First-principles data

Task: estimate the DFT-PBEsol result for Ca5In (P-1, triclinic).
Answer: density of states within about 0.4 eV of the Fermi energy 0.947 states/eV per atom

Q: What does DFT-PBEsol give for La2NiCu3Si4 (P-4m2, tetragonal)?
A: The density of states within about 0.4 eV of the Fermi energy is 0.371 states/eV per atom.

Task: estimate the DFT (r2SCAN) result for Se substituting for O in TeO3 (R-3c) (1 in 24).
Answer: cell length a 5.027 angstrom, length of lattice vector c 13.26 angstrom, mean dopant-site bond length (CN = 2) 2.404 angstrom and relative change in mean atomic volume 5.307 %

Q: What does AM05 give for Pu5Os3 (C2/c, monoclinic)?
A: The density of states within about 0.4 eV of the Fermi energy is 2.951 states/eV per atom, the spin polarisation of the electronic states near the Fermi level is 76.34 % and the highest spin moment of any atom is 4.852 μ_B.

Q: What does HISS give for the (11-20) surface plane of CsAgTeCl6 (P312, trigonal) (d_slab = 3.5 Å) (remark: doubtful: it includes the strain energy of another functional's geometry)?
A: The surface energy per unit area is 0.27 J m⁻².

Q: What does hybrid DFT (HSE06) give for a Sb_Te center (site 2 of 4) in Cd3STe2 (P1, triclinic) (substituted fraction x = 1/8) (remark: doubtful: it includes the strain energy of another functional's geometry)?
A: The substitution energy E_sub is 1.95 eV.

Task: estimate the r2SCAN+D3(BJ)-ATM result for a P_N center (5-fold site) in Li4Sr3Ge2N6 (C2/m, monoclinic) (substituted fraction x = 1/18).
Answer: substitution energy E_sub 0.53 eV

Q: What does MS-B86bl give for a neutral Co_Sn center in Zr6CoSn2 (P-62m, hexagonal) (periodic cell with 27 atoms)?
A: The density of states within about 0.4 eV of the Fermi energy is 1.069 states/eV per atom.

Q: What does hybrid DFT (HSE06) give for TiNbWAl (F-43m, cubic) (remark: doubtful: it includes the strain energy of another functional's geometry)?
A: The heat of formation is -0.24 eV/atom.

Task: estimate the r2SCAN+D3(BJ) result for B2TeSeS2 (P-1, triclinic).
Answer: cell volume per atom 24.5 Å³ per atom

Task: estimate the r2SCAN+SOC result for the (110) surface plane of Zr3Ti2Ag (P4/mmm, tetragonal) (d_slab = 6.5 Å).
Answer: calculated E_gap 0.00 eV

Q: What does DFT (r2SCAN) give for ordered Mo0.5W0.5Rh2 (P-1, triclinic)?
A: The heat of formation is -0.25 eV/atom.

Q: What does hybrid DFT (HSE06) give for the (110) surface plane of Zr4ZnIn (C2/m, monoclinic) (d_slab = 14.5 Å)?
A: The density of states within about 0.2 eV of the Fermi energy is 0.443 states/eV per atom.

Q: What does PET-OMat-S (machine-learned potential) give for a neutral In_Mg center (next to 4 In, 6 Mg and 2 Zn) in ordered Mg2.5Zn0.5In (C2/m, monoclinic) (32-atom cell, chemical potentials of the pure elements)?
A: The E_form is 0.08 eV.

Task: estimate the AM05 result for a neutral V_S center (site 2 of 2) in ordered CdS0.4Se0.6 (Cm, monoclinic) (30-atom cell, chemical potentials of the pure elements) (remark: doubtful: it includes the strain energy of another functional's geometry).
Answer: E_form 2.76 eV

Q: What does DFT (r2SCAN) give for a neutral S vacancy in Hg4SSe2Te (I-42m) (32-atom cell, from the pure elements)?
A: The E_form is 2.02 eV.

Q: What does DFT (r2SCAN) give for the (10-10) surface of BaPdAg2Ga4 (R-3m) (3.8 Å film)?
A: The vacuum work function is 3.83 eV.

Task: estimate the hybrid DFT (HSE06) result for a Ga_Ge center (site 3 of 6) in Sn2Ge6Se3Te5 (Pm, monoclinic) (x_Ga = 16.7%).
Answer: calculated HOMO-LUMO energy gap ΔE_HL 0.000 eV

Q: What does hybrid DFT (HSE06) give for the (10-10) surface plane of CoAl5 (P-3m1, trigonal) (d_slab = 12.1 Å)?
A: The calculated E_gap is 0.00 eV.

Task: estimate the HSE06+D3 result for a nanosheet of CoAsO4 (C2/m, monoclinic) (number of layers: 1).
Answer: ionization energy 9.57 eV

Task: estimate the hybrid DFT (HSE06) result for Ba2HfZrF12 (C222, orthorhombic).
Answer: calculated E_gap 8.86 eV

Q: What does BEEF-vdW give for Tl2O6BrCl (R3m)?
A: The C33 is 12.76 GPa, the C44 is 5.51 GPa, the highest Gamma-point phonon wavenumber of the calculated cell is 855.0 cm^-1, the mixing enthalpy with respect to R3m TlO3Cl and R3m TlO3Br is 2.562 meV/atom, the ν_VRH is 0.291 and the longitudinal wave speed c_L in a polycrystal is 2.015 km s⁻¹.

Q: What does DFT (r2SCAN) give for a neutral V_Sc center (next to 3 Ag, 5 Ir and 6 Sc) in Sc4Ir3Ag (R-3m, rhombohedral) (32-atom cell, chemical potentials of the pure elements)?
A: The E_form is 3.28 eV.

Q: What does GAM give for the (101) surface plane of AgZn4 (I4/mmm, tetragonal) (d_slab = 8.2 Å)?
A: The vacuum work function is 4.16 eV.

Task: estimate the hybrid DFT (HSE06) result for a neutral Sr_Mg center in SrMg2In9 (P4/mmm, tetragonal) (24-atom cell, chemical potentials of the pure elements) (remark: doubtful: it includes the strain energy of another functional's geometry).
Answer: E_form -0.88 eV

Task: estimate the DFT (r2SCAN) result for a neutral V_S center (site 5 of 8) in CaSb2S4 (P1, triclinic) (periodic cell with 28 atoms).
Answer: calculated largest energy gap near the Fermi level 1.437 eV and calculated HOMO-LUMO energy gap ΔE_HL 1.437 eV

Task: estimate the r2SCAN+rVV10 result for a Sb_Se center (next to 3 Zr) in ZrSn3S6Se2 (P3m1, trigonal) (substituted fraction x = 1/6).
Answer: substitution energy E_sub 2.84 eV

Q: What does N12-SX give for a C_N center (next to 1 Al and 2 Si) in SrAlSiN3 (P2_1, monoclinic) (substituted fraction x = 1/24)?
A: The calculated largest energy gap near the Fermi level is 2.753 eV, the calculated HOMO-LUMO energy gap ΔE_HL is 1.757 eV, the total spin magnetic moment of the cell is 1 μ_B and the highest spin moment of any atom is 0.333 μ_B.

Experimentally, HfGeO4 (I41/a) has a volume of 10.34 Å³/atom (diffraction).
Task: estimate the DFT-PBEsol result for scheelite hafnium germanate.
Answer: cell volume per atom 10.3 Å³ per atom

Q: What does DFT-PBEsol give for In4NAs2Sb (Cm, monoclinic)?
A: The cell volume per atom is 26.2 Å³ per atom.

Task: estimate the DFT (r2SCAN) result for the (11-20) surface of NiAgF2 (R-3m) (8.7 Å film).
Answer: vacuum work function 3.80 eV

Task: estimate the hybrid DFT (HSE06) result for a nanosheet of LaFI2.
Answer: electron affinity (EA) 3.32 eV